First-principles data

With PBE, we obtain for ordered Ga1.5Al0.5O3 in #8 (uniaxial strain ε = +0.75% along [001]) a hole mass (harmonic mean over directions) of 3.617 m_e, an energy relative to the unstrained cell of 0.382 meV/atom and a uniaxial stress, positive in tension of 1.693 GPa. Calculations on AgCoF4 in #198 with PBE+U yield a net moment of 0.67 μB per atom. With AM05, we obtain for Ba2YTaF12 in C222 (-2% uniaxial strain along [010]) (remark: doubtful) a mean electron mass of 6.57 electron masses. Calculations on Cs2PbMgBr6 in #25 with LDA yield a lowest optical phonon at the zone centre (negative if imaginary) of -47.34 cm⁻¹. Measurements on WSSe (Janus 2H-type monolayer, P3m1) find a highest zone-centre phonon of 423 cm⁻¹ (monolayer, 10 K, Raman). Calculations on WSSe in #187 ((0001)-plane biaxial strain: -1%) with PBE+D3(BJ) (remark: without LO-TO splitting) yield a top optical phonon of 429 cm⁻¹. Calculations on ordered Cd0.5Hg0.5Se in #156 ((0001)-plane biaxial strain: +1%) with r2SCAN yield a volume of 29.6 Å³ per atom. Calculations on MoRu2Ir2Al4 in #156 with r2SCAN yield a lattice constant a of 4.086 Å, a lattice constant c of 10.49 Å, a density of 8.659 g/cm³, a mean distance to the nearest neighbour of 2.489 Å, a shortest distance from Mo to its first shell of neighbours of 2.493 Å and a longest distance from Mo to its first shell of neighbours of 2.670 Å. With PBEsol+D3, we obtain for Al2TeO6 in #65 (remark: doubtful: it includes the strain energy of another functional's geometry) an energy of formation of -2.23 eV per atom. Measurements on Ga0.5Al1.5O3 (alloy, R-3c) find a band gap of 7.88 eV (film, XPS energy-loss onset). Calculations on ordered Ga0.5Al1.5O3 in #6 with HSE06@PBE yield a computed band gap of 4.84 eV. With PBE+D3(BJ), we obtain for Mg2AsI in #160 a lowest optical phonon at the zone centre (negative if imaginary) of 40.48 cm⁻¹. In experiments on RuO2 (P42/mnm), the volume is 10.46 Å³/atom (diffraction). Calculations on RuO2 in I41/amd with PBEsol yield a volume of 11.8 Å³ per atom. With LDA, we obtain for RuIr in #221 (remark: doubtful; without LO-TO splitting) a top optical phonon of 174 cm⁻¹.